Calculated properties

At the DFT-LDA level, CoNi in R-3m (remark: doubtful: it includes the strain energy of another functional's geometry) shows an energy difference ΔE with respect to the P4/nmm phase of 8.95 meV atom⁻¹. According to HSE, MgAl₂O₄ spinel (ε_[111] = +0.75%, uniaxial) has a calculated bandgap energy of 7.1 eV. At the PET-MAD-S 1.6 (machine-learned potential) level, Ag₅Zn₃ in P4/mmm shows a lowest ω_opt(Γ) (< 0 if imaginary) of 42.80 cm⁻¹. According to PET-OMAD-S (machine-learned potential), YPt2Sn in P63/mmc (-1.5% uniaxial strain along [1-100]) has an E_strained − E_unstrained of 1.922 meV atom⁻¹ and a uniaxial stress σ (positive in tension) of -2.111 GPa. At the PET-OMat-S (machine-learned potential) level, D022 ZrAl₃ shows a mean atomic volume of 18 Å3/atom. According to TPSS, MnS₂ in Fmm2 has a density of electronic states g(E) within roughly 0.2 eV on either side of the Fermi level of 0.542 states/eV per atom, an avg. Fermi velocity vF of 2.810 10⁵ m/s, a degree of spin polarisation around EF of 21.17 % and a maximum site-projected spin moment of 3.095 μB. Measurements on MnS2 (Pa-3) find an ordered moment of 5 μB (for Mn, 4.2 K). According to PET-OMat-S (machine-learned potential), Mg₄Sn₃GeAs₈ in P1 (ε_[001] = -1%, uniaxial) has an E_strained − E_unstrained of 0.565 meV atom⁻¹ and a uniaxial stress σ (positive in tension) of -0.626 GPa. According to r²SCAN, KAlO₂ in Pbca (biaxially strained by -0.8% in the (001) plane) has an a of 5.375 angstrom, a b lattice parameter of 10.80 angstrom, a unit-cell parameter c of 15.58 angstrom, a theoretical density of 2.881 g/cm³, a ⟨dNN⟩ of 2.000 angstrom and a minimum distance from O to its nearest neighbors of 1.754 angstrom. Measurements on KAlO2 (Pbca) find a = 5.448, b = 10.916, c = 15.445 Å (diffraction, on the paper's own axes). According to r²SCAN, Cd5BeS3Te3 in Cm (-3.6% biaxial strain in the (001) plane, other dimensions held) has a calculated direct gap Eg,dir of 1.317 eV. At the MS2 level, CaZrSi2O7 in C2 shows a calculated direct gap Eg,dir of 5.191 eV. At the r²SCAN level, RuPt₂NiAl₄ in Cmmm (biaxially strained by -1% in the (010) plane) shows a mean atomic volume of 13 Å3/atom. According to HSE06+D3, C4SeS5 in Pc (at 2 GPa) has a calculated direct gap Eg,dir of 1.575 eV. According to r²SCAN, CaAuLi₃ in I4mm has an elastic tensor component C33 of 25.65 GPa, an elastic tensor component C44 of 9.44 GPa, an isotropic Poisson ratio (VRH) of 0.299, an isotropic aggregate VP of 3.082 km/s, an aggregate shear-wave velocity VS of 1.649 km/s and a Debye temperature (elastic) of 193.6 K. According to rev-vdW-DF2, PbS in P6₃mc (biaxially strained by +2% in the (0001) plane, cell otherwise fixed) (remark: doubtful: the gap is so narrow that the bands may be inverted) has a hole effective mass (harmonic mean over directions) of 0.380 m_0. As measured, unstrained PbS (Fm-3m) has a hole mass of 0.1 m_e (approximate). At the WC level, CoNi2Pd in P4/mmm (-2% biaxial strain in the (001) plane) shows a density of electronic states g(E) within roughly 0.2 eV on either side of the Fermi level of 1.013 states/eV per atom, an avg. Fermi velocity vF of 3.445 10⁵ m/s, a degree of spin polarisation around EF of -64.20 % and a maximum site-projected spin moment of 1.834 μB. At the SevenNet-0+D3(BJ) (machine-learned potential) level, C₄H₆N₂S₂Ge in Pmmn shows a ΔHf of -0.1 eV/atom. At the GGA-PBEsol level, Rb₂LaInO₄ in P2/m (keeping the Rb₂LaYO₄ lattice) shows an electron band mass of 0.31 m_0. According to GGA-PBEsol, Mg₂GdNi₉ in R-3m (remark: doubtful) has a total magnetic moment per atom of 0.4 μ_B/atom. At the HSE level, HfOSe in P4/nmm shows a mean atomic volume of 14 Å3/atom. At the SOGGA level, MnTiF6 in Fm-3m shows an incompressibility of 82 GPa. According to PBEsol+DMFT, Ag₃Mn₃VS₈ in R-3m (biaxially strained by -0.75% in the (0001) plane) has a highest long-lived on-site d-electron moment in the paramagnetic (PM) phase of 3.450 μB and a maximum instantaneous local moment of a d shell of 3.653 μB. According to r²SCAN, Y₂Ni₂Ga₃ in C2/m (+4.5% shear, axes [010] and [001]) has a ⟨dNN⟩ of 2.552 angstrom, a minimum distance from Ni to its nearest neighbors of 2.434 angstrom and a largest Ni–ligand distance in the first coordination shell of 3.017 angstrom. According to HSE, CdHgZn₂S₄ in Pm (keeping the CdHgZn₂Se₄ lattice) has a calculated direct gap Eg,dir of 1.561 eV. At the BEEF-vdW level, Ti2FeCoSb2 in R3m shows a total magnetic moment per atom of 0.2 μ_B/atom.